Calculated properties

When monoclinic Al₇Cu₄O₁₆Si [P2/m, #10] is calculated with r2SCAN+U, the enthalpy of formation is -2.59 eV per atom.
When monoclinic AgBiO₈W₂ [C2/m, #12] is calculated with r2SCAN, the cell volume per atom is 13.4 Å³ per atom.
We ran r2SCAN on the (111) surface of Ca3YIn4 [P4/mmm] and found that its γ_surf is 0.81 J m-2.
When trigonal GePb₂Se₂Te [P3m1, #156] is calculated with r2SCAN+rVV10, the cell volume per atom is 28.4 Å³ per atom.
We ran r2SCAN+rVV10 on a (0001) slab of rhombohedral I₂PbSc₂ [R-3m, #166] and found that its work function Φ is 4.03 eV.
We ran rev-vdW-DF2 on trigonal Ca₂In₂S₅ [P-3m1, #164] and found that its cell volume per atom is 25.1 Å³ per atom.
When tetragonal Cu₅P₇Sm₄ [I-42m, #121] is calculated with r2SCAN+rVV10, the cell volume per atom is 17.3 Å³ per atom.
When the neutral O vacancy in calcite-type BO₃Sc (O-rich regime) is calculated with HSE06, the formation energy is 6.76 eV.
We ran r2SCAN on rhombohedral O₁₂Rb₂TiW₃ [R-3m, #166] and found that its net magnetization is 0.00 μB/atom.
We ran r2SCAN on tetragonal Si₂Sm₂Tm [P4/mbm, #127] and found that its density is 7.16 g/cm3, its formation energy with respect to competing phases is -22 meV per atom and its DOS(EF) is 0.65 per eV per atom.
When Pb2SnO6 [C2/c] is calculated with HSE06, the computed direct gap Eg^dir is 0.71 eV.
When the (11-1) surface of Mg2Sn2AsP3 [C2] is calculated with r2SCAN+rVV10 (remark: about 0.7 eV less on a face of like energy), the EA (semi-local DFT) is 3.97 eV and the ionisation potential from a semi-local functional is 5.54 eV.
When orthorhombic AgAuBa₄O₆ [Cmcm, #63] is calculated with r2SCAN, the density is 7.17 g/cm3, the formation energy with respect to competing phases is -19 meV per atom and the cohesion energy is 4.72 eV per atom.
When tetragonal F₄Hf [I4/mmm, #139] (nonmagnetic calculation) is calculated with r2SCAN, the computed direct gap Eg^dir is 5.89 eV.
When a (103) slab of orthorhombic HfN₂Ti₂ [Immm, #71] is calculated with r2SCAN (remark: on (103), with the saddle 0.43 eV below the gas), the r2SCAN activation energy for H₂O dissociation from the gas phase is 0.00 eV.
When a (331) slab of cubic Ba₂NiO₆W [Fm-3m, #225] is calculated with r2SCAN+U (remark: may be polar), the γ_surf is 1.22 J m-2.
We ran HSE06 on AgScS2 [R3m] and found that its computed direct gap Eg^dir is 3.00 eV and its bandgap calculated with spin–orbit coupling (SOC) is 2.12 eV.
We ran r2SCAN on Zr3NbC2N2 [R-3m] and found that its cell volume per atom is 12.2 Å³ per atom.
When monoclinic AgIrS₂ [P2₁/m, #11] is calculated with r2SCAN, the density is 7.71 g/cm3, the formation energy with respect to competing phases is -3 meV per atom and the cohesion energy is 4.37 eV per atom.
When a (11-1) slab of monoclinic Ag₂HgS₃SeSn [Cm, #8] is calculated with r2SCAN, the γ_surf is 0.32 J m-2.
We ran r2SCAN+rVV10 on orthorhombic Br₃CaTl [Cmcm, #63] and found that its shear modulus is 11 GPa and its elastic modulus is 29 GPa.
We ran r2SCAN on triclinic Cr₂Na₂O₇ [P-1, #2] and found that its cell volume per atom is 14.2 Å³ per atom. Experimentally, it has a volume of 14.51 Å³/atom (diffraction).
When tetragonal N₄ScY₄ [I4/m, #87] is calculated with r2SCAN, the cell volume per atom is 15.8 Å³ per atom.
We ran r2SCAN on a (21-2) slab of lithiotantite (LiO₈Ta₃) and found that its γ_surf is 1.15 J m-2.